First-principles data

GGA-PBEsol run on Cd2ZnS2Se [No. 119] finished: formation energy = -0.6 eV atom⁻¹
LDA run on Si3Ge2Sn [No. 44] (remark: doubtful: it includes the strain energy of another functional's geometry) finished: formation energy = 0.1 eV atom⁻¹
PET-OMAD-S (machine-learned potential) run on Sn3Si5 [P-43m] finished: formation energy = 0.1 eV atom⁻¹
PBE+D3(BJ) run on beta-Si3N4 [P63/m] (remark: doubtful: it includes the strain energy of another functional's geometry) finished: formation energy = -1.2 eV atom⁻¹; vs experimental value: formation enthalpy -828 kJ/mol (powder, 298.15 K, fluorine combustion calorimetry)
GGA-PBEsol run on Ag3Cu3Sn2 [No. 6] finished: formation energy = 0.0 eV atom⁻¹
r²SCAN run on Si2CGe [No. 31] (remark: doubtful: it includes the strain energy of another functional's geometry) finished: formation energy = 0.2 eV atom⁻¹
RPBE run on KNaSbNbO6 [No. 216] finished: formation energy = -1.9 eV atom⁻¹
GGA-PBE run on InGa4As5 [I-4] (remark: doubtful: it includes the strain energy of another functional's geometry) finished: formation energy = -0.3 eV atom⁻¹
rev-vdW-DF2 run on ordered W0.5Mo0.5Te2 [No. 59], 2D form, layer number N = 1 finished: formation energy = -0.1 eV atom⁻¹
GGA-PBEsol run on LuNi2B2C (lutetium nickel borocarbide) [No. 139] (remark: doubtful: it includes the strain energy of another functional's geometry) finished: formation energy = -0.6 eV atom⁻¹
r²SCAN run on ordered Si0.5Sn0.375Ge0.125 [No. 215] finished: formation energy = 0.1 eV atom⁻¹
r²SCAN run on wurtzite indium arsenide [No. 186] finished: formation energy = -0.4 eV atom⁻¹; vs experimental value: InAs (F-43m): formation enthalpy -58.6 kJ/mol (298 K)
r²SCAN run on Bi3Sb3Se3Te5S, sheet (remark: doubtful: it includes the strain energy of another functional's geometry) finished: formation energy = -0.3 eV atom⁻¹
PET-OMAD-S (machine-learned potential) run on NaAg3Li4S4 [P-43m] finished: formation energy = -0.8 eV atom⁻¹
MACE-MPA-0 (machine-learned potential) run on Ca8Bi4SO [No. 65] finished: formation energy = -1.4 eV atom⁻¹
GGA-PBE run on Cs5ClBr4 [I4/m] (remark: doubtful: it includes the strain energy of another functional's geometry) finished: formation energy = -2.1 eV atom⁻¹
GGA-PBEsol run on KMgBi [No. 129] finished: formation energy = -0.5 eV atom⁻¹
GGA-PBEsol run on In2ScGaZn2O8 [No. 6] finished: formation energy = -2.0 eV atom⁻¹
MACE-MPA-0 (machine-learned potential) run on CoFe [No. 166] finished: formation energy = 0.1 eV atom⁻¹
r²SCAN+D3(BJ) run on WMoS2Se2 [Pm] finished: formation energy = -0.8 eV atom⁻¹
MACE-MPA-0 (machine-learned potential) run on PbSeO3 (lead selenite) [No. 11], 2D form, layer number N = 1 (remark: doubtful: it includes the strain energy of another functional's geometry) finished: formation energy = -1.1 eV atom⁻¹
MS2 run on Sn2GeC3Si4 [No. 8] (remark: doubtful: it includes the strain energy of another functional's geometry) finished: formation energy = 0.4 eV atom⁻¹
LDA run on Si2GeN4 [No. 11] finished: formation energy = -1.1 eV atom⁻¹
SevenNet-0 (machine-learned potential) run on YAl4N5 [No. 87] finished: formation energy = -1.1 eV atom⁻¹